{"formula": "SnSb", "sg": "#187", "xc": "MACE-MPA-0 (machine-learned potential)", "cell volume per atom [Å³ per atom]": 27, "measured": "SnSb (Fm-3m): volume = 28.79 Å³/atom (diffraction)"}
{"formula": "LaMn4P4", "sg": "#87", "xc": "DFT (PBE)", "cell volume per atom [Å³ per atom]": 14}
{"formula": "GeSb4Se4", "sg": "#164", "xc": "rev-vdW-DF2", "cell volume per atom [Å³ per atom]": 27}
{"formula": "Ba2CoMoO6", "sg": "P4/mmm", "xc": "DFT (PBEsol)", "cell volume per atom [Å³ per atom]": 13, "measured": "Ba2CoMoO6 (Fm-3m): volume = 13.22 Å³/atom (diffraction)"}
{"formula": "NiAs-type PtBi", "sg": "P63/mmc", "xc": "DFT (PBEsol)", "cell volume per atom [Å³ per atom]": 23, "measured": "volume = 22.13 Å³/atom (diffraction)"}
{"formula": "TaVO5", "sg": "#10", "xc": "DFT (PBE)", "cell volume per atom [Å³ per atom]": 13, "measured": "TaVO5 (Pnma): volume = 16.19 Å³/atom (diffraction)"}
{"formula": "FeCo4Ni3", "sg": "#115", "xc": "MACE-MPA-0 (machine-learned potential)", "cell volume per atom [Å³ per atom]": 11}
{"formula": "ZrHfGe2Si2", "sg": "#5", "case": "ε_[001] = -2.25%, uniaxial", "xc": "DFT (PBEsol)", "cell volume per atom [Å³ per atom]": 16}
{"formula": "VTaO4", "sg": "#65", "case": "at p = 20 GPa", "xc": "PW91", "cell volume per atom [Å³ per atom]": 10}
{"formula": "LaNiGa2", "sg": "#65", "case": "at p = 3 GPa", "xc": "DFT-LDA", "cell volume per atom [Å³ per atom]": 18}
{"formula": "Co2CuNi", "sg": "Cmmm", "xc": "DFT (PBE)", "cell volume per atom [Å³ per atom]": 11}
{"formula": "ZrSnO4", "sg": "Cmmm", "xc": "rigid-ion Morse (force field)", "cell volume per atom [Å³ per atom]": 12}
{"formula": "Ta3W3N4", "sg": "#99", "case": "ε_[110] = -0.5%, uniaxial", "xc": "DFT (r2SCAN)", "cell volume per atom [Å³ per atom]": 12}
{"formula": "RuNi2Si6", "sg": "P-3m1", "xc": "LAK", "cell volume per atom [Å³ per atom]": 14}
{"formula": "Ta2SbVO10", "sg": "#6", "xc": "SevenNet-0+D3(BJ) (machine-learned potential)", "cell volume per atom [Å³ per atom]": 12}
{"formula": "Ti4CN3", "sg": "#12", "case": "+1.2% (001) biaxial strain", "xc": "PET-OMat-S (machine-learned potential)", "cell volume per atom [Å³ per atom]": 10}
{"formula": "Ag2Ga2SSe3", "sg": "P3m1", "xc": "PBE+D3(BJ)", "cell volume per atom [Å³ per atom]": 25}
{"formula": "Mn2Fe3Ni7", "sg": "#69", "xc": "DFT (PBEsol)", "cell volume per atom [Å³ per atom]": 11}
{"formula": "B2NSb", "sg": "#156", "xc": "DFT-LDA", "cell volume per atom [Å³ per atom]": 11}
{"formula": "CdZn3S3Se", "sg": "#160", "case": "ε_[0001] = -0.5%, uniaxial", "xc": "Stillinger-Weber (force field)", "cell volume per atom [Å³ per atom]": 22}
{"formula": "Ni8As6BiSb", "sg": "#42", "xc": "DFT (PBE)", "cell volume per atom [Å³ per atom]": 16}
{"formula": "Zr6CN3", "sg": "#146", "xc": "PET-MAD-S 1.6 (machine-learned potential)", "cell volume per atom [Å³ per atom]": 15}
{"formula": "La2IrIn8", "sg": "P4/mmm", "xc": "DFT (PBEsol)", "cell volume per atom [Å³ per atom]": 24, "measured": "volume = 24.79 Å³/atom (293 K, diffraction)"}
{"formula": "1T-HfSe2", "sg": "P-3m1", "case": "-1% biaxial strain in the (0001) plane", "xc": "PBE+D3(BJ)", "cell volume per atom [Å³ per atom]": 24}
{"formula": "Y4Sc2InGaN8", "sg": "#8", "case": "-1.2% (001) biaxial strain", "xc": "CHGNet 0.3.0 (machine-learned potential)", "cell volume per atom [Å³ per atom]": 13}
{"formula": "AgCu2In", "sg": "F-43m", "case": "at 2 GPa", "xc": "DFT (PBEsol)", "cell volume per atom [Å³ per atom]": 15}
{"formula": "HgMg2SeTe2", "sg": "#119", "xc": "DFT (PBE)", "cell volume per atom [Å³ per atom]": 32}
{"formula": "HfRh3", "sg": "Pm-3m", "case": "-3.6% biaxial strain in the (001) plane", "xc": "rev-vdW-DF2", "cell volume per atom [Å³ per atom]": 15, "measured": "unstrained HfRh3 (Pm-3m): volume = 14.96 Å³/atom (diffraction)"}
{"formula": "wurtzite GaSb", "sg": "P63mc", "xc": "DFT-LDA", "cell volume per atom [Å³ per atom]": 28}
{"formula": "LiInHf2O6", "sg": "Pmm2", "case": "at 6 GPa", "xc": "DFT (PBEsol)", "cell volume per atom [Å³ per atom]": 13}
{"formula": "Hf3ZrO8", "sg": "Pmm2", "xc": "DFT (PBEsol)", "cell volume per atom [Å³ per atom]": 11}
{"formula": "VCo2Sn", "sg": "Fm-3m", "xc": "DFT (PBE)", "cell volume per atom [Å³ per atom]": 14, "measured": "volume = 13.46 Å³/atom (diffraction)"}